Compound & Symmetry & System & Theory & Remark & Result & expt. \\
\hline
hcp Co & P63/mmc & - & PET-OMat-S (machine-learned potential) & - & V/N 10.8 Å^3/atom & volume 11.07 Å³/atom (diffraction) \\
Y2PTe & P63/mmc & (11-20) surface, 6.1 Å film & DFT (r2SCAN) & - & average nearest-neighbor distance 2.803 Å; film thickness (nucleus to nucleus) 4.628 Å; minimum nearest-neighbour distance 2.700 Å & - \\
gamma-tellurium dioxide & - & Br atom occupying an O lattice site (next to 1 Te), 1-in-16 replacement & DFT (LDA) & doubtful & computed maximum bandgap in the neighbourhood of the Fermi energy 1.492 eV & undoped TeO2 (amorphous): optical gap 3.79 eV (UV optical absorption) \\
MnRuFeGa & R3m & Zn substituting for Ga, 1 in 8 & PET-OMat-S (machine-learned potential) & - & energy of substitution 0.94 eV & - \\
wolframite-type gallium tantalate & - & - & hybrid DFT (HSE06) & - & computed maximum bandgap in the neighbourhood of the Fermi energy 5.133 eV; computed HOMO-LUMO gap 5.133 eV & band gap 4.61 eV (powder, diffuse reflectance) \\
As1 Cr1 Pd1 (001) surface & Pnma & 3.8 Å slab & DFT (PBEsol) & - & average nearest-neighbor distance 2.496 Å; film thickness (nucleus to nucleus) 2.178 Å; minimum nearest-neighbour distance 2.481 Å & - \\
alpha-lead(IV) oxide & - & Sc atom occupying a Pb lattice site, 1-in-8 replacement & DFT (LDA) & doubtful: it includes the strain energy of another functional's geometry & energy of substitution -5.19 eV & - \\
8H-silicon carbide & P6$_{3}$mc & Sn atom occupying a Si lattice site (site 4 of 4), doped with 12.5% tin & hybrid DFT (HSE06) & - & computed maximum bandgap in the neighbourhood of the Fermi energy 1.285 eV; computed HOMO-LUMO gap 1.285 eV & undoped SiC (8H, P63mc): band gap 2.86 eV (indirect, exciton gap) \\
As6 Ga1 In6 P1 & Imm2 & - & hybrid DFT (HSE06) & - & computed maximum bandgap in the neighbourhood of the Fermi energy 0.532 eV; computed HOMO-LUMO gap 0.532 eV & - \\
hcp elemental silver & - & Mo substitutional, 1-in-36 replacement & hybrid DFT (HSE06) & - & energy of substitution 2.34 eV & - \\
S5 Se5 Sn4 Ti1 & - & Bi atom occupying a S lattice site (site 1 of 5) in a sheet, 1-in-10 replacement & r2SCAN+rVV10 & doubtful & total spin magnetic moment of the cell 0.333 Bohr magnetons; max. atomic spin moment m$_{s}$ 0.244 Bohr magnetons & - \\
Au5 Bi4 Cu1 & - & (110) thin film, approximately 12 Å thick, with P on the outermost Bi sites & hybrid DFT (HSE06) & - & computed band gap 0.00 eV & - \\